Mn3N (P6_322, No. 182), -1.6% (10-10) biaxial strain / DFT (r2SCAN) (remark: doubtful: the average over energy may be far from the value at the Fermi level itself, and can even change the other way) / DOS near EF (about ±0.2 eV): 0.360 states/eV per atom / spin polarisation near the Fermi level: 13.52 %
SnCdZnSe3 (Imm2, No. 44) / PET-OMAD-S (machine-learned potential) / average volume per atom: 29 Å^3/atom
Ba8Cu3Ag3Zn2 (P1, No. 1) / hybrid DFT (HSE06) / formation energy from the elements: -0.1 eV per atom
C10H10O2S2 (C2/c), +1.5% biaxial strain in the (010) plane / r²SCAN+D3(BJ) / computed energy band gap: 3.7 eV
SrMgSb (I4/mmm) / PET-MAD-S 1.6 (machine-learned potential) / K0: 38 GPa
Ag2HfSe3 (Cmc21) / DFT (PBEsol) / computed minimum direct energy gap: 0.800 eV
Zr2TiWN4 (C2/m, No. 12), -1.5% (100) biaxial strain / PBEsol+DMFT / largest lasting magnetic moment of any d shell in the paramagnetic regime: 0.060 μ_B / maximum instantaneous local moment of a d shell: 1.383 μ_B / quasiparticle mass renormalisation: 1.037
Sb2Te3 (R-3c, No. 167) / DFT (r2SCAN) / average volume per atom: 36 Å^3/atom [observed: Sb2Te3 (R-3m): volume 31.24 Å³/atom (diffraction)]
C6H6N2O2Te (P-1, No. 2), at 1.5 GPa / HSE06+D3(BJ) / computed energy band gap: 2.9 eV
Ta3WTi2C6 (P-3m1, No. 164), +1% strain along [11-20], no Poisson relaxation / hybrid DFT (HSE06) / DOS near EF (about ±0.4 eV): 0.262 states/eV per atom / strain energy Es: 2.054 meV per atom / uniaxial stress σ (positive in tension): 6.138 GPa
Mg3Cu2O5 (Immm, No. 71) / SevenNet-l3i5 (machine-learned potential) / lowest ω_opt(Γ) (< 0 if imaginary): -184.3 cm-1
Mg3ZnAl2P2N8 (P1, No. 1) / DFT (PBEsol) (remark: without LO-TO splitting) / top zone-centre optical mode: 936 cm-1
Ti3S5 (C2/c, No. 15) / MACE-MPA-0 (machine-learned potential) / K0: 74 GPa
AgCdGaTe2Se (Cc, No. 9) / hybrid DFT (HSE06) / lattice constant a: 7.727 Å / b lattice parameter: 13.10 Å / c: 7.700 Å / ρ_calc: 5.701 g/cc / average nearest-neighbour interatomic distance: 2.578 Å / lattice angle β of the conventional cell: 111.0 deg
Zr2CdAl (P4/mmm, No. 123) / SOGGA (remark: without LO-TO splitting) / top zone-centre optical mode: 318 cm-1
CuGeF6 (R-3, No. 148) / DFT (r2SCAN) / ρ_calc: 4.463 g/cc / average nearest-neighbour interatomic distance: 1.834 Å / lattice constant a: 4.929 Å / c: 13.27 Å / average Ge-site bond length (6 nearest neighbors): 1.810 Å
TaAlF5 (Immm, No. 71) / DFT (r2SCAN) (remark: doubtful: a missing or small moment may come from starting with too little spin, or none) / formation energy from the elements: -2.7 eV per atom
Ru5CoAl6 (Cmmm, No. 65) / PET-OMat-S (machine-learned potential) / average volume per atom: 13 Å^3/atom
CsCl-type CoSi (Pm-3m, No. 221), spins antiparallel between neighbouring (110) planes / WC / DOS near EF (about ±0.4 eV): 0.827 states/eV per atom / highest spin magnetic moment among all atomic sites: 0.000 μ_B
UNI (P4/nmm) / rVV10 / magnetization M: 0.7 Bohr magnetons per atom
FeCoSi (P6_3/mmc, No. 194) / DFT (PBEsol) (remark: without LO-TO splitting) / top zone-centre optical mode: 410 cm-1
CSe2 (Pa-3, No. 205) / rVV10 / reciprocal of the direction-averaged inverse hole effective mass: 1.057 m_e / shear modulus (VRH average): 3.68 GPa / E_Hill: 9.80 GPa / elastic stiffness constant C11: 13.24 GPa / elastic stiffness constant C12: 7.91 GPa
PtPd2Au (P4/mmm, No. 123) / DFT (LDA) / K0: 237 GPa
NbPd (P2/m, No. 10) / BLYP (remark: doubtful: it includes the strain energy of another functional's geometry) / formation energy from the elements: -0.2 eV per atom
CsBiTe2 (R3m) / DFT (PBEsol) (remark: without LO-TO splitting) / top zone-centre optical mode: 126 cm-1
TaRuPt4 (F-43m, No. 216) / HISS (remark: doubtful) / DOS near EF (about ±0.2 eV): 0.381 states/eV per atom
Cd2MgSe3 (Immm, No. 71), at the lattice parameters of Ca2MgSe3 / SCAN+rVV10 / computed minimum direct energy gap: 0.384 eV
TiAuB (P-3m1, No. 164) / GAM / average volume per atom: 13 Å^3/atom
Cs2KInCl4 (Cm, No. 8) / hybrid DFT (HSE06) / computed energy band gap: 3.8 eV
NbCo (Pnma, No. 62) / PET-OMat-S (machine-learned potential) / shear modulus (VRH average): 35.66 GPa / E_Hill: 100.8 GPa / ν (Hill average): 0.413 / polycrystalline longitudinal sound velocity: 5.221 km s⁻¹ / isotropic aggregate VS: 2.010 km s⁻¹ / ΘD (elastic): 279.7 K
Ba2GeSe4 (P2_1/m, No. 11), +3% (100) biaxial strain / DFT (PBEsol) / reciprocal of the direction-averaged inverse hole effective mass: 0.413 m_e / strain energy Es: 7.009 meV per atom / mean in-plane stress σ∥ (positive = tensile): 1.256 GPa
Fe3As (P63/mmc), spins parallel / DFT (PBEsol) / average volume per atom: 12 Å^3/atom